DFT results

We ran PBEsol on F2 Ge1 (P212121, no. 19) and found that its calculated direct band gap is 4.214 eV.

When B3 Ga1 N2 P2 (P3m1, no. 156) is calculated with LDA (remark: doubtful: the gap is so narrow that the bands may be crossed or inverted), the calculated direct band gap is 0.032 eV.

We ran vdW-DF-cx on VPtS2Se2 (P-3m1) (+1.6% biaxial strain in the (0001) plane) and found that its total magnetic moment per atom is 0.20 μB/atom.

When Ba3 O9 Sn1 Ti2 (Cmm2, no. 35) (+2.4% uniaxial deformation along [010]) is calculated with RPBE, the E_strained − E_unstrained is 5.650 meV per atom and the σ_uniaxial (tensile > 0) is 5.117 GPa.

When Ga4 S1 Se3 (P3m1, no. 156) is calculated with PBE+D3(BJ), the average volume per atom is 23.8 Å³/atom.

When Al2 As1 P1 (F-43m, no. 216) is calculated with MACE-MPA-0 (machine-learned potential), the formation enthalpy is -0.55 eV/atom.

When Hf1 N3 Ti1 Zr1 (Imm2, no. 44) (+0.75% uniaxial deformation along [100]) is calculated with AM05, the density of states within about 0.2 eV of the Fermi energy is 0.376 states/eV per atom.

We ran MACE-MPA-0+D3(BJ) (machine-learned potential) on Ge2 O8 Si1 W1 (P3m1, no. 156) and found that its lowest zone-center optical phonon frequency (negative if imaginary) is -155.6 cm⁻¹.

We ran LDA on Na3Sb (Pmm2) and found that its average volume per atom is 26.8 Å³/atom. Experiment gives Na3Sb (P63/mmc) a volume of 29.48 Å³/atom (diffraction).

When a 2D sheet of Bi3 Sb1 Te6 is calculated with LDA, the ionization potential is 5.41 eV.

When C1 Cr2 N3 Ta2 (C2/m, no. 12) is calculated with PBEsol, the average volume per atom is 9.3 Å³/atom.

We ran r²SCAN on Co1 Ga8 Y2 (P4/mmm, no. 123) (+1% uniaxial deformation along [001]) and found that its average volume per atom is 17.8 Å³/atom.

We ran PET-OMAD-S (machine-learned potential) on SrCaSi (Pnma) and found that its average volume per atom is 29.2 Å³/atom. In the lab, it shows a volume of 30.63 Å³/atom (diffraction).

We ran r²SCAN on ScCdSi (P-6m2) and found that its formation enthalpy is -0.28 eV/atom.

We ran HSE06 on Ga2SeTe2 (R-3m) and found that its calculated electronic band gap is 0.00 eV. As measured, Ga2SeTe2 (defect zincblende, vacancies without long-range order, F-43m) has a band gap of 1.27 eV (optical transmission and reflectance).

When CaCl2-type CaBr2 (Pnnm, no. 58) ((100)-plane biaxial strain: -1.2%) is calculated with PBEsol, the electron effective mass m* is 0.79 m_0.

We ran PET-OMAD-S (machine-learned potential) on Ga1 N3 Sc1 Y1 (P3m1, no. 156) and found that its formation enthalpy is -1.31 eV/atom.

We ran rSCAN on HfGe2SiO8 (Imm2) (at 4 GPa) and found that its electron effective mass m* is 0.34 m_0.

We ran HSEsol on Mg1 Na1 Sb1 (P4/nmm, no. 129) and found that its calculated electronic band gap is 1.59 eV.

We ran PBEsol on C2 Ge1 Si2 Sn1 (Imm2, no. 44) and found that its lattice parameter along the a axis is 3.204 Å, its b-axis lattice constant is 3.557 Å, its lattice parameter c is 15.74 Å, its density is 5.027 g/cc and its ⟨dNN⟩ is 2.019 Å.

When Ag1 Ga1 Se1 Te1 (Cc, no. 9) ((001)-plane biaxial strain: +1.2%) is calculated with GLLB-SC, the hole eff. mass (directional harmonic avg.) is 0.163 m_0.

We ran PBE on In1 N3 Sc1 Y1 (I4mm, no. 107) and found that its calculated electronic band gap is 0.70 eV.

When GaAl2Sb3 (P3m1) (+0.8% biaxial strain in the (10-10) plane) is calculated with PBE+SOC, the E_strained − E_unstrained is 1.161 meV per atom and the average in-plane stress (tensile positive) is 0.769 GPa.

When Ge2 Pb1 Sn1 Te5 (P3m1, no. 156) ((0001)-plane biaxial strain: +2%, cell clamped out of plane) is calculated with revPBE (remark: doubtful), the density of states within about 0.2 eV of the Fermi energy is 0.459 states/eV per atom.